Calculated properties

Ta5Zr in Cmmm (lattice fixed to that of Ta5Nb) was studied in HSE06, where its calculated band gap equals 0.0 eV.
Within PBEsol+DMFT, MnZn3O4 in P-43m is found to have a calculated band gap of 2.1 eV.
Within LDA, B3N2As in I-4m2 (at 5 GPa) is found to have a calculated band gap of 0.8 eV.
PtAg3 in Pm-3m (+2% uniaxial strain parallel to [111]) was studied in HSE06, where its calculated band gap equals 0.0 eV.
Nd2Ir3Pt in R-3m was studied in PBEsol, where its calculated band gap equals 0.0 eV.
CaAgAs in F-43m was studied in r2SCAN-L, where its calculated band gap equals 0.0 eV.
HfGe in Fm-3m was studied in HSE12s, where its calculated band gap equals 0.0 eV. Experiment gives HfGe (Pnma) a band gap of 0 eV (metallic, no gap).
Within GW (G₀W₀@r2SCAN), HgGa2PbBr4 in C2/m is found to have a calculated band gap of 2.2 eV.
NaBaSb in F-43m was studied in HSE06, where its calculated band gap equals 1.8 eV.
InAl2P2As in Imm2 was studied in PBE0-1/3, where its calculated band gap equals 3.2 eV.
BaSr3Cl4Br4 in I4mm was studied in HSE06, where its calculated band gap equals 5.4 eV.
CaCd2Ag2 in I4/mmm (on the lattice of CaAu2Ag2) was studied in HSEsol+SOC, where its calculated band gap equals 0.0 eV.
BaScAgS2Se in Cmcm was studied in DD-PBE0, where its calculated band gap equals 2.0 eV.
Within r2SCAN, hafnium silicate (HfSiO4) in I41/amd (at 10 GPa) is found to have a calculated band gap of 6.2 eV. In the lab, HfSiO4 (amorphous) at ambient pressure shows a band gap of 6.0 eV.
Within HSE06, VB3 in C2/m is found to have a calculated band gap of 0.0 eV.
CdPbSeTe in P3m1 (lattice fixed to that of CdSnSeTe) was studied in PBEsol+D3(BJ) (remark: doubtful: the gap is so narrow that the bands may be crossed or inverted), where its calculated band gap equals 0.0 eV.
Ca4TeSI2 in P2/m was studied in r2SCAN+D3(BJ)-ATM+SOC, where its calculated band gap equals 0.0 eV.
Ag3In in P-6m2 (lattice fixed to that of Ag3Al) was studied in N12-SX, where its calculated band gap equals 0.0 eV.
Within HSE06+D3(BJ), NbWSe3Te in P3m1 is found to have a calculated band gap of 0.0 eV.
Within PBEsol0, BaMgBiF in P4/nmm is found to have a calculated band gap of 2.2 eV. In experiments on it, the band gap is 0.9 eV (LaOAgS-type (1111) tetragonal, powder, diffuse reflectance).
BaPtSn in P-6m2 was studied in LAK, where its calculated band gap equals 0.0 eV.
LuNbSe4 in C2/c was studied in PBEsol, where its calculated band gap equals 0.0 eV.
Within r2SCAN, MgHgSn2As3P in P1 (+2.25% (001) biaxial strain) is found to have a calculated band gap of 0.2 eV.
Within HISS+SOC, SnGeSi in Cm is found to have a calculated band gap of 0.7 eV.